Calculated properties

WGe2SiO8 (space group No. 71) by PBE -> ρ 6.750 g cm⁻³, average nearest-neighbor distance 1.878 angstrom, lattice parameter along the a axis 5.966 angstrom, b lattice parameter 6.286 angstrom, lattice parameter c 6.365 angstrom, average W-site bond length (6 nearest neighbors) 1.986 angstrom
delafossite ScCuO2 (space group R-3m), +1.5% shear strain between [11-20] and [1-100] by PBE+U -> computed minimum vertical band gap 2.637 eV [measured: unstrained ScCuO2 (3-layer polytype, R-3m): optical gap = 3.88 eV (powder, UV-vis absorption spectra)]
NiMnS2 (space group No. 227) by PET-OMat-S (machine-learned potential) -> formation energy from the elements -0.38 eV per atom
V3Zr2N5 (space group No. 166) by PBEsol -> net magnetization 0.00 μ_B/atom